First-principles data

PBE+U predicts that EuPrAg5Si (space group Cmcm) has a unit-cell parameter a of 4.710 angstrom, a lattice parameter b of 16.51 angstrom and a length of lattice vector c of 9.552 angstrom.
HSE06@PBE gives scheelite HfGeO4 (-1.5% uniaxial strain along [100]) a computed electronic band gap of 5.98 eV.
PBEsol gives CaMg2Bi2 (space group P-3m1) a bulk modulus K of 38 GPa. Measurements on it find a bulk modulus of 37 GPa (synchrotron XRD in a diamond anvil cell).
PBEsol gives Pd5NiGe3 (space group Amm2) (-1.6% biaxial strain in the (001) plane) an average volume per atom of 14.1 Å^3/atom.
r2SCAN gives ScLuF6 (space group P2/m) (remark: without LO-TO splitting) a maximum zone-center phonon frequency (no LO-TO splitting) of 518 cm-1.
PW91 predicts that rock-salt MgO (+0.75% uniaxial strain along [110]) has a computed electronic band gap of 4.46 eV. As measured, unstrained MgO (NaCl type, Fm-3m) has a band gap of 8.0 eV.
SevenNet-l3i5+D3(BJ) (machine-learned potential) gives LiBiCl4 (space group C2/m) an isotropic shear modulus μ (Hill approximation) of 7.90 GPa, an E_VRH of 19.92 GPa and a Poisson's ratio (Voigt–Reuss–Hill average) of 0.261.
PW91 predicts that AgAl (space group R-3m) (started as CuPt type) (remark: doubtful: it includes the strain energy of another functional's geometry) has a formation enthalpy of -0.05 eV per atom.
vdW-DF-C09 predicts that FeCr2S2Se2 (space group C2/m) (+0.8% biaxial strain in the (001) plane) has an electronic DOS in a window of about ±0.2 eV centered on the Fermi energy of 0.548 states/eV per atom, a spin polarization around the Fermi energy of 84.92 % and a maximum site-projected spin moment of 3.024 μB.
vdW-DF-C09 predicts that Co2Cu (space group I4/mcm) has a magnetic moment of 1.08 Bohr magnetons per atom.
SCAN predicts that FeCo2B (space group Pnma) has a magnetic moment of 1.35 Bohr magnetons per atom.
PET-OMat-S (machine-learned potential) predicts that CaBeTiPb2 (space group P4/nmm) has an average volume per atom of 23.8 Å^3/atom.
PBE gives an isolated sheet of WMoS3Se a computed electronic band gap of 1.68 eV.
PBEsol predicts that an isolated sheet of Hf2Te2P (on the lattice of Ti2Te2P) has a work function φ of 4.74 eV.
LDA predicts that NaSnNbBiO6 (space group F-43m) has an electronic DOS in a window of about ±0.2 eV centered on the Fermi energy of 0.178 states/eV per atom.
Stillinger-Weber (force field) predicts that an isolated sheet of MoTe2 (+1.6% uniaxial strain in its plane, at right angles to a shortest lattice vector) has an E_strain of 2.337 meV/atom and a uniaxial stress (tension positive) of 1.265 N/m.
PBE predicts that W2TeO9 (space group Cmmm) (remark: doubtful) has a harmonic mean of the directional hole effective masses of 1.695 m0.
PBE gives SnGeO4 (space group Cmmm) (+2% uniaxial strain along [001]) an average volume per atom of 11.2 Å^3/atom.
PBEsol gives V2TaCrC4 (space group C2/m) an average volume per atom of 9.3 Å^3/atom.
r2SCAN gives TaAs (space group I41md) (-2.25% biaxial strain in the (001) plane) a lowest q = 0 optical phonon frequency ν_opt (minus sign if imaginary) of 125.6 cm-1.
r2SCAN gives Cr3Si-type Ta3Si an average volume per atom of 16.6 Å^3/atom.
PBE predicts that In3GaSbP3 (space group R3m) (-1% biaxial strain in the (0001) plane) has an average volume per atom of 26.9 Å^3/atom.
PET-OMat-S (machine-learned potential) gives an isolated sheet of TaMoSe4 (+1% uniaxial strain in its plane, at right angles to a shortest lattice vector) an E_strain of 0.579 meV/atom and a uniaxial stress (tension positive) of 0.557 N/m.
PBE predicts that RhCo (space group Pm-3m) has a crystal density of 10.27 g/cc, a mean NN distance of 2.571 angstrom, a unit-cell parameter a of 2.969 angstrom and a shortest interatomic distance involving Rh of 2.571 angstrom.